[MACE-MPA-0 (machine-learned potential)] Ti5Si [Cmmm]: cell volume per atom = 16.1 Å³ per atom
[PET-OMat-S (machine-learned potential)] Ni7Mg [Fm-3m, cubic], (001) in-plane biaxial strain of +1%: cell volume per atom = 11.4 Å³ per atom
[PBEsol] ScSiGeTaO8 [I-4m2, tetragonal], (001) in-plane biaxial strain of +0.8%: cell volume per atom = 10.9 Å³ per atom
[TM] Ni7Cd [Fm-3m]: cell volume per atom = 11.4 Å³ per atom
[PET-MAD-S 1.6 (machine-learned potential)] ordered Sc0.6In0.2Al0.2N [R3m, rhombohedral], (10-10) in-plane biaxial strain of +1.5%: cell volume per atom = 11.2 Å³ per atom
[PBEsol] ordered Si0.4Ge0.6 [R3m, rhombohedral]: cell volume per atom = 21.5 Å³ per atom
[HSE06] ordered Cd0.75Hg0.25S [Amm2, orthorhombic]: cell volume per atom = 27.0 Å³ per atom
[PET-MAD-S 1.6+D3(BJ) (machine-learned potential)] Sn2S3Se [P-1], -2.4% biaxial strain in the (001) plane: cell volume per atom = 23.1 Å³ per atom
[PET-OMat-S (machine-learned potential)] Pb2CdSnTe4 [Cmme, orthorhombic]: cell volume per atom = 33.2 Å³ per atom
[PBEsol] LiCu8 [I4/mmm, tetragonal]: cell volume per atom = 11.3 Å³ per atom
[r2SCAN] PdNi3 [I4/mmm, tetragonal]: cell volume per atom = 11.7 Å³ per atom
[r²SCAN+D3(BJ)] B5P2Bi2Sb [R3m]: cell volume per atom = 16.2 Å³ per atom
[PBEsol] H6MnO3F3 [R3m, rhombohedral] (remark: doubtful): cell volume per atom = 9.9 Å³ per atom [observed: H6MnO3F3 (P21/c): volume = 9.83 Å³/atom (293 K, diffraction)]
[MACE-MPA-0 (machine-learned potential)] W2Mo2CrN5 [P3m1], at 5 GPa: cell volume per atom = 9.6 Å³ per atom
[HSE06] RhAgNiAl5 [P3m1, trigonal], pressure: 2 GPa: cell volume per atom = 14.9 Å³ per atom
[r2SCAN] Ca2IrGaO6 [C2/m], +1.5% biaxial strain in the (010) plane: cell volume per atom = 11.5 Å³ per atom
[r2SCAN] Ni3O [P6322] (remark: doubtful): cell volume per atom = 10.4 Å³ per atom
[mBEEF] BaAl2SnO6 [P4/mmm, tetragonal]: cell volume per atom = 10.6 Å³ per atom
[r²SCAN+D3(BJ)-ATM+SOC] V2W4C3N3 [P3m1, trigonal]: cell volume per atom = 9.8 Å³ per atom
[PBEsol] In4SnSb2Se [Ama2, orthorhombic]: cell volume per atom = 33.7 Å³ per atom
[MACE-MPA-0 (machine-learned potential)] ScCrO4 [Cmcm, orthorhombic]: cell volume per atom = 13.3 Å³ per atom
[MACE-MPA-0 (machine-learned potential)] Pb2HgZn2Te5 [R3m, rhombohedral]: cell volume per atom = 37.7 Å³ per atom
[r2SCAN] ordered CaAl1.5Ga2.5 [C222, orthorhombic]: cell volume per atom = 19.8 Å³ per atom
[PBEsol] TaMo2CN2 [P3m1]: cell volume per atom = 10.3 Å³ per atom
[MACE-MPA-0 (machine-learned potential)] tetragonal trinickel phosphide, +2.4% axial strain in the [001] direction: cell volume per atom = 11.0 Å³ per atom [observed: unstrained Ni3P (I-4): volume = 10.98 Å³/atom (diffraction)]
[HSE06] HfZrMoTiO8 [P222, orthorhombic], +1.6% axial strain in the [010] direction: cell volume per atom = 10.6 Å³ per atom
[rVV10] C18H10Cl2N2O4 [P21/c], at 3 GPa: cell volume per atom = 9.0 Å³ per atom [observed: C18H10Cl2N2O4 (P21/c) at ambient pressure: volume = 10.73 Å³/atom (305 K, diffraction)]
[r2SCAN] ordered Sn0.2Si0.8C [Cm, monoclinic]: cell volume per atom = 11.3 Å³ per atom
[PBEsol] Ta4Mo [I4/m, tetragonal]: cell volume per atom = 17.2 Å³ per atom
[WC] SrCF [C2/m, monoclinic]: cell volume per atom = 17.2 Å³ per atom
[r2SCAN] ordered Mg0.25Cd0.75Te0.25Se0.75 [R3m, rhombohedral]: cell volume per atom = 29.8 Å³ per atom
[PET-OMat-S (machine-learned potential)] Ag6Cu2Zn [Fmmm, orthorhombic]: cell volume per atom = 16.1 Å³ per atom